[r2SCAN meta-GGA] Y2TiAl in P2_1/m, monoclinic: volume per atom = 24.8 Å³ per atom
[r2SCAN meta-GGA] Ta2Co3Si in P63/mmc: volume per atom = 12.5 Å³ per atom
[r²SCAN+rVV10] OsO3 in P2_1/c, monoclinic: volume per atom = 11.1 Å³ per atom
[r²SCAN+rVV10] CoHf2Se6 in C2/m, monoclinic: volume per atom = 22.1 Å³ per atom
[r²SCAN+rVV10] GaSn4Sb in P63mc: volume per atom = 32.8 Å³ per atom
[r2SCAN meta-GGA] Ta3N4 in I-4m2, tetragonal: volume per atom = 10.4 Å³ per atom
[r2SCAN meta-GGA] MnFe2IrB2 in I4_1md, tetragonal: volume per atom = 10.1 Å³ per atom
[r2SCAN meta-GGA] BaGe2O4 in P2_1/c, monoclinic: volume per atom = 18.8 Å³ per atom
[r2SCAN meta-GGA] KPd6TiS8 in Pm-3: volume per atom = 18.2 Å³ per atom
[r²SCAN+rVV10] RbKAuBi in Pbcm, orthorhombic: volume per atom = 36.3 Å³ per atom
[r2SCAN meta-GGA] Co4NiGa5 in P4/m, tetragonal: volume per atom = 11.8 Å³ per atom
[r²SCAN+rVV10] Ba2SnO3 in P21/c: volume per atom = 20.3 Å³ per atom
[r²SCAN+rVV10] GeSb2Se5 in P2_1/m, monoclinic: volume per atom = 26.8 Å³ per atom
[r2SCAN meta-GGA] Sc2Cr3S12 in C2/m, monoclinic: volume per atom = 19.8 Å³ per atom
[r2SCAN meta-GGA] Al5B12 in P6/mmm, hexagonal: volume per atom = 8.7 Å³ per atom
[r²SCAN+rVV10] beta-FeSe in P4/nmm, tetragonal: volume per atom = 21.0 Å³ per atom; vs experiment: volume 19.68 Å³/atom (293 K, diffraction)
[r2SCAN meta-GGA] K2Ba2SCl4 in P2_1/m, monoclinic: volume per atom = 32.0 Å³ per atom
[r²SCAN+U] Mo2O3(OH) in P1, triclinic: volume per atom = 10.5 Å³ per atom
[r2SCAN meta-GGA] NaSi2N3 in Cmc21: volume per atom = 10.5 Å³ per atom; vs experiment: volume 10.59 Å³/atom (293 K, diffraction)
[r2SCAN meta-GGA] Cu2MoO3 in P4mm, tetragonal: volume per atom = 13.2 Å³ per atom
[r²SCAN+U] TiV2O4 in Ama2, orthorhombic: volume per atom = 10.9 Å³ per atom
[r2SCAN meta-GGA] BC8N in Cc, monoclinic: volume per atom = 9.2 Å³ per atom
[r2SCAN meta-GGA] Hf5Au4In3 in P-43m, cubic: volume per atom = 22.5 Å³ per atom
[r2SCAN meta-GGA] IrTaO4 in Cmmm: volume per atom = 11.3 Å³ per atom
[r2SCAN meta-GGA] ReSi3 in Pm-3n, cubic, ISPIN = 1: volume per atom = 13.2 Å³ per atom
[r²SCAN+rVV10] CuRuO5 in Cmcm, orthorhombic: volume per atom = 11.2 Å³ per atom
[r²SCAN+rVV10] Sc2TiSnO6 in R-3, rhombohedral: volume per atom = 13.6 Å³ per atom
[r2SCAN meta-GGA] Cu3RuO4 in P-1, triclinic: volume per atom = 11.4 Å³ per atom
[r²SCAN+rVV10] AuRuF7 in P21/c: volume per atom = 13.6 Å³ per atom
[r2SCAN meta-GGA] SrHf2CoP4 in P2_1/m, monoclinic: volume per atom = 18.9 Å³ per atom
[r²SCAN+rVV10] BaSb2O6 in P-31m, trigonal: volume per atom = 15.6 Å³ per atom; vs experiment: volume 15.59 Å³/atom (294 K, diffraction)
[r2SCAN meta-GGA] Mn7Ge in Imm2, orthorhombic: volume per atom = 14.0 Å³ per atom